At the PBEsol+D3(BJ) level, the neutral point defect P_Ga (site 1 of 2) in InGa₂AlP₄ [Amm2] (32-atom cell) (remark: doubtful) shows a total spin magnetic moment of the cell of 0.211 μ_B and a max. atomic spin moment m_s of 0.034 μ_B.
At the N12 level, a sheet of In3Ga5Se4S4 [Pm] (2 layers) (remark: doubtful) shows a VBM depth below vacuum of 5.4 eV.
According to r2SCAN+rVV10, a two-dimensional crystal of FeNb₂S₆ [C2/m] (2 layers) has a WF of 5.6 eV.
At the PET-OMat-S (machine-learned potential) level, the neutral point defect Ag_Au (site 2 of 2) in Au₆AgSn [P-6m2] (24-atom cell, from the pure elements) shows a ΔE_f of -0.1 eV.
At the r2SCAN+SOC level, the neutral point defect V_In (3-fold site) in IrIn₃ [Cmcm] (24-atom cell, In-rich) shows a ΔE_f of 1.5 eV.
Experimentally, Ba2BiTaO6 (R-3) has a band gap of 3.2 eV (film, 40 nm, optical absorption). At the PBEsol level, rhombohedral double perovskite Ba₂BiTaO₆ shows a calculated largest energy gap near the Fermi level of 2.447 eV and a calculated HOMO-LUMO energy gap ΔE_HL of 2.447 eV.
According to r²SCAN, the point defect Cd_Zn in MgHg₂Zn₂Se₅ [I-4m2] (1 in 10) has a unit cell dimension a of 4.194 Å, a length of lattice vector c of 29.84 Å, an average distance from the impurity site to the 4 nearest atoms of 2.651 Å and a relative variation of the volume per atom of 0.942 %.
According to HSE06, the (100) face of Fe₇Ir [I4/mmm] (8.0 Å film) has a calculated band gap E_g of 0.0 eV.
At the PBEsol level, HfMoN [P4/nmm] shows a formation energy of -1.3 eV atom⁻¹.
At the HSE06 level, Zr₃Ni₂Si₄ [C2/m] shows an average DOS within approximately ±0.2 eV of the Fermi level of 0.273 states/eV per atom.
At the HSE06+D3 level, B₄Te₃SeS₄ [P1] (remark: doubtful: the cell and its end members may not have kept one structure) shows a mixing energy relative to BSeS and BTeS in the P-1 structure of 0.963 meV per atom.
According to r2SCAN+D3(BJ), a two-dimensional crystal of AsSeCl [P6₃mc] (3 layers) has a cleaving energy of 0.4 J m-2.
At the r²SCAN level, the (100) face of Pt₂NiZn [I4/mmm] (3.9 Å film) shows a total magnetic moment per atom of 0.3 μB/atom.
At the HISS level, the (001) face of LaCrS₃ [Pnma] (19.4 Å film) shows a calculated band gap E_g of 1.2 eV.
At the PBEsol level, the neutral point defect Pdᵢ in La₂PdSb₂ [P6₃mc] (40-atom cell) shows an average DOS within approximately ±0.4 eV of the Fermi level of 0.268 states/eV per atom.
At the optB88-vdW level, MgZrAg [P4/nmm] (remark: doubtful: it includes the strain energy of another functional's geometry) shows a formation energy of -0.2 eV atom⁻¹.